PBEsol+D3(BJ) gives a neutral missing As atom in a sheet of BAs (calculated in a cell of 32 atoms) (remark: doubtful) a computed largest spacing between adjacent energy levels near the Fermi level of 0.465 eV. HSE06 gives TiO2 (Fd-3m) a computed largest spacing between adjacent energy levels near the Fermi level of 4.849 eV and a computed E_LUMO − E_HOMO of 4.849 eV. As measured, TiO2 (phase not stated) has a band gap of 3.0 eV (298 K). PBE+D3(BJ) gives S substituting for As (next to 3 Al and 1 Ga) in GaAl4As5 (Cm, no. 8) (sublattice concentration 1/15) a computed largest spacing between adjacent energy levels near the Fermi level of 1.370 eV and a computed E_LUMO − E_HOMO of 0.000 eV. GGA-PBEsol predicts that SiGe (Imm2, no. 44) (ε_biaxial = +1.2%, strain plane (110)) has a computed largest spacing between adjacent energy levels near the Fermi level of 0.408 eV and a computed E_LUMO − E_HOMO of 0.408 eV. Experiment gives Si0.5Ge0.5 (alloy, amorphous) an optical gap of 1.45 eV (film, hydrogenated a-Si,Ge:H, about 50 at.% Ge, glow discharge, Tauc plot). GGA-PBE gives thiogallate-type Hg2SnSe4 a computed largest spacing between adjacent energy levels near the Fermi level of 0.257 eV and a computed E_LUMO − E_HOMO of 0.257 eV. GGA-PBEsol gives a neutral missing Ta atom in sulvanite-type Cu3TaS4 (P-43m, no. 215) (calculated in a cell of 32 atoms) a computed largest spacing between adjacent energy levels near the Fermi level of 1.341 eV and a computed E_LUMO − E_HOMO of 0.000 eV. In experiments on undoped Cu3TaS4 (sulvanite, P-43m), the band gap is 2.75 eV. LDA gives a neutral missing Al atom (site 2 of 2) in LaAlO3 (Cmcm, no. 63) (calculated in a cell of 30 atoms) a computed largest spacing between adjacent energy levels near the Fermi level of 3.996 eV and a computed E_LUMO − E_HOMO of 0.022 eV. Measurements on undoped LaAlO3 (amorphous) find a band gap of 5.6 eV. HSE06 predicts that rutile SnO2 (P42/mnm) has a computed largest spacing between adjacent energy levels near the Fermi level of 2.350 eV and a computed E_LUMO − E_HOMO of 2.350 eV. Measurements on it find a band gap of 3.6 eV (300 K, optical). GGA-PBE gives a neutral Mo-on-W antisite in WMoSe4 (Pmma) (24-atom cell) a computed largest spacing between adjacent energy levels near the Fermi level of 0.773 eV and a computed E_LUMO − E_HOMO of 0.773 eV. Experiment gives Mo0.5W0.5Se2 (monolayer, P63/mmc) an optical gap of 1.57 eV (monolayer, 300 K, photoluminescence). GGA-PBEsol predicts that a neutral missing Ni atom in gaspéite (NiCO3) (calculated in a cell of 40 atoms) has a computed largest spacing between adjacent energy levels near the Fermi level of 0.811 eV and a computed E_LUMO − E_HOMO of 0.000 eV. mBJ gives Si5GeN8 (Pm, no. 6) a computed largest spacing between adjacent energy levels near the Fermi level of 5.273 eV and a computed E_LUMO − E_HOMO of 5.273 eV. HSE06@PBE gives C substituting for N (site 5 of 8) in GeSi2N4 (Pm, no. 6) (sublattice concentration 1/16) a computed largest spacing between adjacent energy levels near the Fermi level of 2.580 eV, a computed E_LUMO − E_HOMO of 1.903 eV, a total magnetic moment per cell of 1 μ_B and a highest spin moment of any atom of 0.237 μ_B.